First-principles data

Formula & Space group & System & Method & Remark & Result & measured \\
\hline
Be₂SSe & I4̄2d, #122 & at 8 GPa & r²SCAN & without LO-TO splitting & top optical phonon 688 cm-1 & - \\
NiGe₂ & Fm3̄m, #225 & in the NiSi₂ lattice & WC & - & net moment 0.00 μB/atom & - \\
Sn₂GePb₅ & R3m, #160 & - & r²SCAN & - & volume 37.7 Å³/atom & - \\
Mg₂CdZnO₄ & P4mm, #99 & biaxial ε_∥ = -3%, (001) plane & r²SCAN & - & lattice constant a 3.013 Å; lattice constant c 9.363 Å; density 5.675 g/cm³; mean distance to the nearest neighbour 2.058 Å; shortest distance from Mg to its first shell of neighbours 1.996 Å; longest distance from Mg to its first shell of neighbours 2.269 Å & - \\
ScCuS₂ & R3̄m, #166 & - & PET-OMAD-S (machine-learned potential) & - & energy of formation -1.21 eV/atom & - \\
2H-CuAlO2 & P63/mmc & -2.4% biaxial strain in the (11-20) plane & PBEsol & - & lowest optical phonon at the zone centre (negative if imaginary) 57.87 cm⁻¹; mean electronic relative permittivity 5.755; long-wavelength refractive index (mean over directions) 2.399 & unstrained CuAlO2 (R-3m): electronic permittivity 3.6 (single crystal, along c, refractive index from interference fringes) \\
LaRh₂GeP & I4mm, #107 & - & PBEsol & - & energy of formation -1.06 eV/atom & - \\
NbNiCo₄ & F4̄3m, #216 & - & r²SCAN & - & density 8.937 g/cm³; mean distance to the nearest neighbour 2.468 Å; lattice constant a 6.603 Å; mean distance from the Nb site to its 16 nearest neighbours 2.768 Å & - \\